Computed values

Within PBE, ScPO4 [I-4] (+0.8% biaxial strain in the (001) plane) is found to have a lattice constant a of 5.767 Å, a lattice constant c of 7.991 Å, a density of 1.748 g/cm³, a mean distance to the nearest neighbour of 1.615 Å, a shortest distance from O to its first shell of neighbours of 1.545 Å and a longest distance from O to its first shell of neighbours of 1.545 Å. In the lab, unstrained ScPO4 (pretulite, I41/amd) shows a density of 3.71 g/cm³ (calculated from X-ray cell).
CdMg4O5 [I-4m2] (-1.6% biaxial strain in the (001) plane) was studied in B3LYP, where its computed band gap equals 3.7 eV.
Within LAK, α-PbO2-type titania (+0.8% uniaxial strain along [001]) is found to have a computed band gap of 3.0 eV. Measurements on TiO2 (Pbcn) find a band gap of 3.18 eV (powder, nanostructure, valence-loss EELS and UV-VIS diffuse reflectance).
Within PBEsol, ordered Si0.5Ge0.25Sn0.25 [Cm, monoclinic] is found to have a volume of 24 Å³/atom.
Nb2Se5 [Cmmm, orthorhombic] was studied in SevenNet-l3i5 (machine-learned potential), where its formation energy equals -0.4 eV/atom.
Within MACE-MPA-0 (machine-learned potential), Cu3P4Sb2 [P-43m, cubic] is found to have a volume of 22 Å³/atom.
Mn2Ni4CdSi [R-3m] was studied in SevenNet-l3i5 (machine-learned potential) (remark: without LO-TO splitting), where its highest zone-center phonon equals 344 cm-1.
t-hafnium dioxide (+3% biaxial strain in the (001) plane) was studied in SevenNet-0 (machine-learned potential), where its energy relative to the unstrained cell equals 34.64 meV/atom and its mean in-plane stress, positive in tension equals 16.02 GPa.